Computed values

β-CNb₂, at 6 gigapascals / DFT (PBEsol) / density of states within about 0.2 eV of the Fermi level 0.432 states/eV per atom
HfZr2Co9 [R-3m], +2% biaxial strain in the (0001) plane / r2SCAN meta-GGA / volume 13 Å³ per atom
CI₂Sc₂ [#164], -0.5% biaxial strain parallel to (0001) / vdW-DF3-opt1 / calculated band gap 0.0 eV
Hg₅Mg₂Se₂Te₅ [#160] / PET-OMat-S (machine-learned potential) (remark: without LO-TO splitting) / highest zone-center phonon frequency 280 cm⁻¹
Ac2SH4 [R-3m] / DFT (PBEsol) / elastic Debye temperature 309.2 K
PdSiZr [#189] / DFT-LDA / calculated band gap 0.0 eV
Co₃Ga₂In₂ [#166] / DFT (PBEsol) / density of states within about 0.2 eV of the Fermi level 0.848 states/eV per atom
C6H8Cl6Cu2N4 [P-1] / rVV10 (remark: not the ground state) / volume 13 Å³ per atom [expt.: volume 13.16 Å³/atom (293 K, diffraction)]
Ba₃Ge₄ [#71] / DFT (PBEsol) / volume 29 Å³ per atom [expt.: Ba3Ge4 (Cmmm): volume 31.12 Å³/atom (diffraction)]
CoAl [P213] / PET-OMat-S (machine-learned potential) / formation energy -0.4 eV per atom [expt.: CoAl (Pm-3m): formation enthalpy -113 kJ/mol]
CCl₂F₃I [#64] / HLE16 / calculated smallest direct gap 2.284 eV
CoMg₂Sn [#194], +1% biaxial strain parallel to (0001) / r2SCAN meta-GGA / volume 18 Å³ per atom
Cu₃GaSn₄Sr₂ [#115], keeping the Sr₂Ag₃GaSn₄ lattice / r2SCAN meta-GGA (remark: doubtful) / density of states within about 0.2 eV of the Fermi level 0.401 states/eV per atom
CTi [#187] / WC (remark: doubtful) / mean Fermi velocity 2.413 10⁵ m/s
Ti7Ni6 [R-3m] / PET-OMat-S (machine-learned potential) / formation energy -0.4 eV per atom
RhCo2Ni [Pmm2] / DFT (PBEsol) / bulk modulus 239 GPa
Co₂Ta [#227] / DFT (PBEsol) / volume 12 Å³ per atom [expt.: volume 12.59 Å³/atom (diffraction)]
HgLi₂S₂Se₂Si [#39] / PET-OMat-S (machine-learned potential) / bulk modulus 34 GPa
CuAl2-type FeGe₂, +2% axial strain in the [100] direction / r2SCAN meta-GGA / spin polarisation near the Fermi level -5.09 % / largest spin moment on one atom 2.078 μB / energy relative to the unstrained cell 3.781 meV/atom / uniaxial stress, positive in tension 4.402 GPa [expt.: unstrained FeGe2 (tetragonal Al2Cu type, I4/mcm): ordered moment 1.2 μB (for Fe)]
BaIrO₄Sr [#65] / r2SCAN meta-GGA / volume 15 Å³ per atom
α-Mg2P2O7 [P21/c] / HSEsol / calculated band gap 7.2 eV
Al₄In₂P₅Sb [#156] / r2SCAN meta-GGA / mean electron effective mass 0.37 electron masses
wurtzite MgSe [#186] / HSE06@PBE / calculated smallest direct gap 3.560 eV [expt.: MgSe (zincblende, F-43m): band gap 4.0 eV]
In₄MgMnSe₈ [#160] / PET-OMat-S (machine-learned potential) (remark: not the ground state) / volume 27 Å³ per atom